DFT results

r2SCAN gives sodium titanium disulfide [R-3m, rhombohedral] a mean density of states in a window of roughly ±0.2 eV centred on EF of 0.599 states/eV per atom, a mean magnitude of the group velocity on the Fermi surface of 3.246 10⁵ m/s, a direction-averaged Drude plasma frequency of 3.445 eV, an ab-plane unscreened plasma frequency of 4.164 eV, a ħω_p,c of 0.959 eV and a direction-averaged resistivity scaling figure of merit (ρ0λ) of 16.23 10⁻¹⁶ Ω m².
revTPSS predicts that Li2AgIn [F-43m, cubic] has a mean density of states in a window of roughly ±0.2 eV centred on EF of 0.315 states/eV per atom and a mean magnitude of the group velocity on the Fermi surface of 10.50 10⁵ m/s.
PBEsol gives ordered W0.25Mo0.75 [P4/mmm, tetragonal] (at the lattice parameters of NbMo3) a mean density of states in a window of roughly ±0.2 eV centred on EF of 0.579 states/eV per atom, a mean magnitude of the group velocity on the Fermi surface of 5.938 10⁵ m/s, a direction-averaged Drude plasma frequency of 8.002 eV, an ab-plane unscreened plasma frequency of 7.999 eV, a ħω_p,c of 8.007 eV and a direction-averaged resistivity scaling figure of merit (ρ0λ) of 6.725 10⁻¹⁶ Ω m².
Experimentally, Rb (bcc, Im-3m) at ambient pressure has a shear modulus of 0.91 GPa, a Young's modulus of 2.35 GPa (298 K), a C11 of 3 GPa (298 K) and a C12 of 2.5 GPa (298 K). PBEsol predicts that body-centered cubic elemental rubidium (P = 2 GPa) has a mean density of states in a window of roughly ±0.2 eV centred on EF of 0.910 states/eV per atom, a mean magnitude of the group velocity on the Fermi surface of 6.305 10⁵ m/s, a GH of 1.85 GPa, a polycrystalline Young's modulus (Hill) of 5.19 GPa, a C11 of 9.96 GPa and a C12 of 8.59 GPa.
LDA predicts that MgSnO2 [R3m, rhombohedral] (at the lattice parameters of MgZnO2) has a mean density of states in a window of roughly ±0.2 eV centred on EF of 0.184 states/eV per atom and a mean magnitude of the group velocity on the Fermi surface of 4.654 10⁵ m/s.
Measurements on HfN (Fm-3m) find a plasma energy of 8.01 eV (film, 295 K, Drude-Lorentz fit to published optical spectra) and a plasma energy of 7.3 eV (film, 295 K, Drude-Lorentz fit to published optical spectra). r2SCAN gives rock-salt hafnium(III) nitride [Fm-3m, cubic] (under uniaxial strain of +3% in the [001] direction) a mean density of states in a window of roughly ±0.2 eV centred on EF of 0.305 states/eV per atom, a mean magnitude of the group velocity on the Fermi surface of 10.73 10⁵ m/s, a direction-averaged Drude plasma frequency of 9.187 eV, an ab-plane unscreened plasma frequency of 9.310 eV, a ħω_p,c of 8.934 eV and a direction-averaged resistivity scaling figure of merit (ρ0λ) of 6.691 10⁻¹⁶ Ω m².
PBE predicts that TiAl3 [P4/mmm] (on the lattice of CoAl3) has a mean density of states in a window of roughly ±0.2 eV centred on EF of 0.730 states/eV per atom.
PBE predicts that B2 YZn has a mean density of states in a window of roughly ±0.2 eV centred on EF of 1.134 states/eV per atom, a mean magnitude of the group velocity on the Fermi surface of 2.942 10⁵ m/s, a direction-averaged Drude plasma frequency of 4.172 eV and a direction-averaged resistivity scaling figure of merit (ρ0λ) of 10.13 10⁻¹⁶ Ω m².